DFT results

Calculations on NbCo3 (P63mc, No. 186) with r2SCAN+rVV10 yield a total magnetic moment per atom of 1.2 μ_B/atom. Experiment gives NbCo3 (C15, Fd-3m) a saturation moment per atom of 0.128 μB.
Calculations on iron(II) sulfate (FeSO4) (Pnma, No. 62) with PBE yield a lattice constant a of 8.778 Å, a lattice parameter b of 6.893 Å and a c lattice constant of 4.882 Å. Experiment gives it a = 8.704, b = 6.801, c = 4.787 Å (293 K, diffraction, on the paper's own axes).
Calculations on orthorhombic neodymium orthoferrite with LDA (remark: 4f moments left out) yield a total magnetic moment per atom of 0.5 μ_B/atom.
Calculations on iron pyroborate (Fe2B2O5) (P-1, No. 2) with B3LYP (remark: in its own antiferromagnetic order) yield a total magnetic moment per atom of 0.0 μ_B/atom.
With LDA, we obtain for rutile CrO2 (P42/mnm) a Cr spin moment of 1.64 μB.
With PBE0, we obtain for α-VIr (Cmmm) a lattice constant a of 5.724 Å, a lattice parameter b of 6.730 Å and a c lattice constant of 2.821 Å. Measurements on it find a = 5.791, b = 6.756, c = 2.796 Å (diffraction, on the paper's own axes).
With DD-r2SCANH with spin-orbit coupling, we obtain for zircon-type lutetium orthovanadate (I41/amd, No. 141) (using the r²SCAN-relaxed structure) a calculated E_g^dir of 5.45 eV. When it is measured, the band gap is 3.87 eV (luminescence excitation spectra).
Calculations on KAg2PS4 (I-42m, No. 121) with r2SCAN0 yield a calculated E_g^dir of 3.79 eV.
Calculations on chalcopyrite zinc tin arsenide with r2SCAN+D3 yield a mean atomic volume of 25 Å³ per atom. Experimentally, it has a volume of 25.04 Å³/atom (diffraction).
Calculations on bismuth oxyiodate (BiO(IO3)) (Pca21, No. 29) with r2SCAN0 yield a lattice constant a of 5.639 Å, a lattice parameter b of 11.108 Å and a c lattice constant of 5.726 Å. Measurements on it find a = 5.658, b = 11.039, c = 5.748 Å (296 K, diffraction, on the paper's own axes).
With r2SCANh, we obtain for Sr3Cr2O8 (R-3m, No. 166) a mean atomic volume of 14 Å³ per atom. In experiments on Sr3Cr2O8 (R-3m), the volume is 13.89 Å³/atom (diffraction).
With HSEsol, we obtain for eulytine (bismuth orthosilicate) a static k value of 15. In the lab, Bi4Si3O12 (I-43d) shows a static permittivity of 13.7 (eulytite, single crystal, 298 K).
Calculations on KTP-type thallium titanyl phosphate with PBE+D3 (remark: D3 may have made this false) yield a static k value of 32.
With HSEsol, we obtain for vanadyl molybdate (VMoO5) (P4/n, No. 85) a lattice constant a of 6.588 Å and a c lattice constant of 4.349 Å. Experiment gives it a = 6.608, c = 4.265 Å (diffraction).
With HSE06, we obtain for B2 zirconium cobalt (Pm-3m, No. 221) a lattice constant a of 3.242 Å. Experiment gives it a = 3.196 Å (X-ray diffraction).
Calculations on mercury telluride (HgTe) (F-43m, No. 216) with revTPSS yield a ΔH_f of -0.1 eV/atom. In the lab, it shows a formation enthalpy of -32.2 kJ/mol (cubic, 298 K).